DFT results

According to DFT-PBE, mohite (SnCu2S3) has a volume of 20.6 Å³ per atom. Measurements on it find a volume of 20.06 Å³/atom (293 K, diffraction).
At the DFT (LDA) level, BiRhTb (P6_3mc) (compare: structure) (remark: 4f levels left out) shows a volume in LDA of 21.66 Å³ per atom and a formation energy in LDA of -0.739 eV per atom.
At the DFT-r2SCAN level, ThOTe (P4/nmm) shows a density of 8.52 g/cm³, an energy above competing phases of -92 meV/atom and a cohesive energy of 6.57 eV/atom. In the lab, it shows a density of 9.72 g/cm³ (PbFCl type, X-ray density, X-ray diffraction).
According to DFT-r2SCAN, U2O2Te (P-3m1) has a formation energy of -2.67 eV per atom.
At the DFT-r2SCAN level, VOF (P2_1/c) shows a volume of 10.8 Å³ per atom.
According to r²SCAN+rVV10, ZrPbF8 (I-4m2) has a mean voltage with Li down to 1.5 V of 3.86 V, a capacity for Li down to 1.5 V of 238 mAh/g and a change of volume with Li down to 1.5 V of 26 %.
According to r²SCAN+rVV10, Ba3BO3P (R3m) has a formation energy of -2.48 eV per atom.
At the PBEsol+DMFT at 600 K with a fixed double counting level, Fe9Co4Si3 (Fm-3m) (double counting: fixed, kelvin: 600) shows a magnetic ions' share of the states at the poorer edge of the gap by DMFT, taken as 0 if there is no gap or a wide band sets it of 0.0 %.
According to r²SCAN+D4, HgCuSeBr (Pmma) has a density of 6.85 g/cm³ and an energy above competing phases of 22 meV/atom. Experiment gives HgCuSeBr (orthorhombic) a density of 6.9 g/cm³ (X-ray density from lattice parameters, X-ray diffraction).
At the r²SCAN+D4 level, ZnI2O6 (P2_1) shows a volume of 14.4 Å³ per atom.
According to DFT-r2SCAN, YbLa2O4 (Fd-3m) has a volume of 18.4 Å³ per atom.
According to r²SCAN+U, Fe3TiO6 (P-1) has a largest atomic moment of 3.87 μB, a magnetisation of 0.45 T and a lead of parallel spins over the best other order of -116 meV per magnetic atom.
According to DFT-r2SCAN, Cr2YSi2C (P4/mmm) (spin-paired calculation) has a bulk modulus of 182 GPa.
According to r²SCAN+rVV10, CuKTe (P6_3/mmc) has a magnetic moment of 0.00 μB per atom.
At the DFT-r2SCAN level, Li5ON (R-3m) shows a formation energy of -1.08 eV per atom.
According to DFT-r2SCAN, ZnGd2Si2 (P4/mbm) has an energy above competing phases of 84 meV/atom.
According to r²SCAN+U, FeV2O4 (Fddd) has a largest atomic moment of 3.32 μB and a magnetisation of 0.00 T. Experiment gives FeV2O4 (spinel, Fd-3m) a saturation moment per atom of 0.151 μB (4 K).
According to DFT-r2SCAN, KAgTa2O6 (Fm-3m) has a volume of 12.6 Å³ per atom.
According to DFT-PBE, CoFeZr2Sb2 (I-42d) has a density of 7.80 g/cm³, an energy above competing phases of -85 meV/atom, a cohesive energy of 5.22 eV/atom and a states at Fermi level of 0.47 per eV per atom.
According to DFT-PBE, AlRu5Ta2B2 (P4/mbm) has a magnetic moment of 0.00 μB per atom.
According to r²SCAN+U, AgNiF6 (P-1) has a volume of 12.2 Å³ per atom.
According to DFT-PBE, ReTa (Fd-3m) has a density of 18.67 g/cm³, a cohesive energy of 8.16 eV/atom and a states at Fermi level of 0.75 per eV per atom.
At the r²SCAN0 level, RbB2F7 (C2) shows a magnetic moment of 0.00 μB per atom.
At the DFT-r2SCAN level, LuTaN2 (P63/mmc) shows a bulk modulus of 276 GPa.
At the DFT-PBE level, NiCs2As2 (Cmcm) shows a formation energy of -0.42 eV per atom.
According to r²SCAN+U, CoF4 (P2/c) (element: Li) has a mean voltage of filling it with Li of 6.90 V and a capacity on filling it with Li of 97 mAh/g.
According to r²SCAN+rVV10, B1 ThAs has a volume of 26.9 Å³ per atom. When ThAs (Fm-3m) is measured, the volume is 26.62 Å³/atom (diffraction).
At the DFT-PBE level, Mo2IrB6 (Cmcm) shows a magnetic moment of 0.00 μB per atom.
At the DFT-r2SCAN level, Ta2LuTlO8 (P2) shows a magnetic moment of 0.00 μB per atom.
At the DFT-PBE level, rocksaline WMgN2 shows a bulk modulus of 258 GPa.
At the a learned potential, which relaxed it where DFT didn't level, W2BaO7 (I4/mmm) shows a volume, as a learned potential alone relaxes it of 12.69 Å³ per atom, a formation energy, as a learned potential alone relaxes it of -2.447 eV per atom and an energy above rivals, as a learned potential alone relaxes it of 148 meV per atom.
According to DFT-PBE, Ba2Pt (R-3m) has a magnetic moment of 0.00 μB per atom.